First-principles data

We ran GGA-PBEsol on tantalum disilicide (space group P3<sub>2</sub>12, no. 153) and found that its D(E) averaged from about 0.4 eV below to about 0.4 eV above E<sub>F</sub> is 0.307 states/eV per atom. We ran r²SCAN on Cu<sub>4</sub>Sn<sub>3</sub>Pb<sub>5</sub> (space group P-43m, no. 215) (remark: doubtful) and found that its D(E) averaged from about 0.4 eV below to about 0.4 eV above E<sub>F</sub> is 0.561 states/eV per atom and its excess enthalpy over a mechanical mixture of Fm-3m CuSn<sub>2</sub> and Fm-3m CuPb<sub>2</sub> is 14.44 meV atom⁻¹. We ran HISS on the Ag<sub>Cu</sub> defect in AuCu<sub>3</sub> (space group P6<sub>3</sub>/mmc, no. 194) (sublattice concentration 1/18) and found that its D(E) averaged from about 0.4 eV below to about 0.4 eV above E<sub>F</sub> is 0.235 states/eV per atom. We ran r²SCAN on the Mo<sub>Mn</sub> defect (11-fold site) in Mn<sub>5</sub>FeGe<sub>3</sub> (space group P6<sub>3</sub>/mcm, no. 193) (sublattice concentration 1/20) and found that its D(E) averaged from about 0.4 eV below to about 0.4 eV above E<sub>F</sub> is 0.560 states/eV per atom, its spin polarisation near the Fermi level is -36.57 %, its net spin magnetisation per cell is 73.64 μB and its maximum local spin moment is 3.584 μB. We ran TM on a neutral Pd vacancy (site 3 of 4) in Ca2Pd7GaP3 (space group I-4m2) (26-atom cell) and found that its D(E) averaged from about 0.4 eV below to about 0.4 eV above E<sub>F</sub> is 0.397 states/eV per atom. When the W<sub>Mo</sub> defect in Ta<sub>5</sub>Mo (space group P-3m1, no. 164) (sublattice concentration 1/6) is calculated with HSE, the D(E) averaged from about 0.4 eV below to about 0.4 eV above E<sub>F</sub> is 0.860 states/eV per atom. We ran r²SCAN on a neutral Zr vacancy (site 3 of 3) in Zr3S4Te2 (space group P3m1) (36-atom cell) (remark: doubtful: the cell, or its vacuum, may be too small for this result) and found that its D(E) averaged from about 0.4 eV below to about 0.4 eV above E<sub>F</sub> is 0.221 states/eV per atom. We ran MS1 on the neutral Li<sub>i</sub> defect in In<sub>5</sub>GaN<sub>4</sub>As<sub>2</sub> (space group Cm, no. 8) (24 atoms/cell) and found that its D(E) averaged from about 0.4 eV below to about 0.4 eV above E<sub>F</sub> is 0.093 states/eV per atom. When a neutral Hf vacancy (site 2 of 3) in Hf3ZrSe7Te (space group P3m1) (36-atom cell) is calculated with optB86b-vdW, the D(E) averaged from about 0.4 eV below to about 0.4 eV above E<sub>F</sub> is 0.347 states/eV per atom. We ran EV93 on Zr<sub>2</sub>Sc<sub>4</sub>CoBi<sub>2</sub> (space group Amm2, no. 38) and found that its D(E) averaged from about 0.4 eV below to about 0.4 eV above E<sub>F</sub> is 0.974 states/eV per atom. We ran MS1 on Ba2CoMoO6 (space group Fm-3m) and found that its D(E) averaged from about 0.4 eV below to about 0.4 eV above E<sub>F</sub> is 0.191 states/eV per atom, its spin polarisation near the Fermi level is 93.85 % and its maximum local spin moment is 1.080 μB. In the lab, Ba2CoMoO6 (Fm-3m) shows an ordered moment of 2 μB (for Co, 4 K, neutron diffraction). We ran GGA-PBEsol on the S<sub>N</sub> defect (next to 1 Ta and 5 Zr) in Zr<sub>5</sub>TaN<sub>6</sub> (space group Pm, no. 6) (sublattice concentration 1/12) and found that its D(E) averaged from about 0.4 eV below to about 0.4 eV above E<sub>F</sub> is 0.345 states/eV per atom. We ran r²SCAN on ScTi<sub>2</sub>Ir<sub>9</sub> (space group P4/mmm, no. 123) and found that its D(E) averaged from about 0.4 eV below to about 0.4 eV above E<sub>F</sub> is 0.808 states/eV per atom. When the neutral Rh<sub>Ti</sub> defect in Mg<sub>3</sub>TiRh<sub>4</sub> (space group R-3m, no. 166) (32 atoms/cell) is calculated with BLYP, the D(E) averaged from about 0.4 eV below to about 0.4 eV above E<sub>F</sub> is 0.562 states/eV per atom. When TiWMoCo<sub>5</sub> (space group Amm2, no. 38) is calculated with GGA-PBEsol, the D(E) averaged from about 0.4 eV below to about 0.4 eV above E<sub>F</sub> is 1.098 states/eV per atom, the spin polarisation near the Fermi level is 1.72 % and the maximum local spin moment is 0.379 μB. We ran r2SCAN+rVV10+SOC on Co substituting for Si in BaZnAlSi2 (space group I-4m2) (25% Co) and found that its D(E) averaged from about 0.4 eV below to about 0.4 eV above E<sub>F</sub> is 0.429 states/eV per atom. We ran r²SCAN on the Cu<sub>Mn</sub> defect in Ta<sub>2</sub>MnFe (space group P4/mmm, no. 123) (sublattice concentration 1/8) and found that its D(E) averaged from about 0.4 eV below to about 0.4 eV above E<sub>F</sub> is 0.566 states/eV per atom, its spin polarisation near the Fermi level is 45.01 %, its net spin magnetisation per cell is 7.551 μB and its maximum local spin moment is 1.571 μB. When Ba<sub>3</sub>Sr<sub>2</sub>Sb<sub>3</sub> (space group P6<sub>3</sub>/mcm, no. 193) is calculated with HSEsol, the D(E) averaged from about 0.4 eV below to about 0.4 eV above E<sub>F</sub> is 0.326 states/eV per atom. We ran r²SCAN on Ca<sub>2</sub>RhPd<sub>3</sub>Ge<sub>4</sub> (space group P-4m2, no. 115) and found that its D(E) averaged from about 0.4 eV below to about 0.4 eV above E<sub>F</sub> is 0.425 states/eV per atom. We ran SG4 on a neutral Zr-on-Ti antisite in ZrTi3N (space group Pm-3m) (40-atom cell) and found that its D(E) averaged from about 0.4 eV below to about 0.4 eV above E<sub>F</sub> is 0.981 states/eV per atom. When Sn<sub>2</sub>BN (space group P2<sub>1</sub>/m, no. 11) is calculated with r²SCAN, the D(E) averaged from about 0.4 eV below to about 0.4 eV above E<sub>F</sub> is 0.290 states/eV per atom. We ran r²SCAN on the neutral V<sub>La</sub> defect (next to 4 Au and 3 Pt) in La<sub>4</sub>Pt<sub>3</sub>Au (space group Pmm2, no. 25) (32 atoms/cell) and found that its D(E) averaged from about 0.4 eV below to about 0.4 eV above E<sub>F</sub> is 0.742 states/eV per atom. When a neutral Ge-on-Si antisite (site 1 of 8) in SnGe5Si8 (space group R3m) (42-atom cell) is calculated with GGA-PBEsol, the D(E) averaged from about 0.4 eV below to about 0.4 eV above E<sub>F</sub> is 0.108 states/eV per atom. When Mg<sub>7</sub>Y<sub>3</sub>Ru (space group P6<sub>3</sub>/mmc, no. 194) is calculated with BLYP, the D(E) averaged from about 0.4 eV below to about 0.4 eV above E<sub>F</sub> is 0.667 states/eV per atom.